First-principles data

Compound; Space group; System; Theory; Remark; E_f [eV/atom]; measured
cubic In2Ge2O7; -; -; TM; -; -1.81; -
CuAgSn2Zn2Mn2Se8; #5; -; OFR2; doubtful: it includes the strain energy of another functional's geometry; -0.42; -
Hf2AsP; P63/mmc; -; r2SCAN; doubtful: it includes the strain energy of another functional's geometry; -1.36; -
Mg3PtGa3Ge2; #189; -; r²SCAN+D3(BJ); -; -0.41; -
CrMoPt6; #187; -; HSE06; doubtful; -0.30; -
RuRh8; #139; -; WC; doubtful: it includes the strain energy of another functional's geometry; 0.00; -
K2PdSSe; Cm; -; mBEEF; doubtful: it includes the strain energy of another functional's geometry; -1.06; -
YRh2PdGa4; #166; -; HSE06; doubtful: it includes the strain energy of another functional's geometry; -0.83; -
AgP2F12; P-1; sheet, 1 layer; vdW-DF-cx; -; -2.20; -
MnRh6CdIn4; #65; -; PBEsol; -; -0.34; -
Pd2Au3CuSn6; #12; -; r²SCAN+SOC; doubtful: it includes the strain energy of another functional's geometry; -0.25; -
Zr2Nb2CN; #99; -; r²SCAN+SOC; -; -0.72; -
Ba2GaSnAs; P21/m; -; WC; doubtful: it includes the strain energy of another functional's geometry; -0.85; -
ordered ZrSe1.5Te0.5; #9; atomically thin sheet, 1 layer; PET-OMAD-S (machine-learned potential); doubtful: it includes the strain energy of another functional's geometry; -1.20; -
ordered GeSe0.5Te0.5; #26; atomically thin sheet, 1 layer; SCAN; doubtful: it includes the strain energy of another functional's geometry; -0.01; -
Au5Zn2Ga2; #12; -; PBEsol; -; -0.16; -
gamma-CsPbI3; Pnma; -; AM05; doubtful: it includes the strain energy of another functional's geometry; -1.10; formation enthalpy -538.9 kJ/mol, or -1.117 eV/atom (solution calorimetry in DMSO)
ordered SnS1.5Te0.5; #26; atomically thin sheet, 1 layer; rVV10; -; -0.26; -
Sc3Au3Zn2Sn; #38; -; r²SCAN+D3(BJ)+SOC; doubtful: it includes the strain energy of another functional's geometry; -0.75; -
Y2Ni7; R-3m; -; r²SCAN+rVV10; doubtful: it includes the strain energy of another functional's geometry; -0.34; -
Mn2Pd3Au6; #12; -; HSE06; doubtful: it includes the strain energy of another functional's geometry; -0.34; -
HfZr2; #63; -; r2SCAN; -; 0.00; -
Mo3Ga3B; #44; -; optPBE-vdW; doubtful: it includes the strain energy of another functional's geometry; 0.23; -
hexagonal BaFeO3; -; -; HSE06; doubtful: the run may have ended in a false, metastable or unconverged electronic or spin state; -2.00; -
RhCu5; Cmmm; -; vdW-DF-C09; doubtful: it includes the strain energy of another functional's geometry; 0.04; -
ScNbO4; #12; -; r2SCAN; -; -3.35; -
Sr3Y2Pt4; #12; -; PET-OMAD-S (machine-learned potential); -; -0.76; -
Lu2TaNbO8; #5; -; LAK; doubtful: it includes the strain energy of another functional's geometry; -3.51; -
PtRhNiAl3; #139; -; PBEsol; -; -0.90; -
Ti2VNb2Cr2; #12; -; LDA; doubtful: it includes the strain energy of another functional's geometry; 0.11; -
K2LiGaP2; Ibam; -; PET-OMAD-S (machine-learned potential); -; -0.56; -
Ni2InGa2; #164; -; LDA; doubtful: it includes the strain energy of another functional's geometry; -0.32; -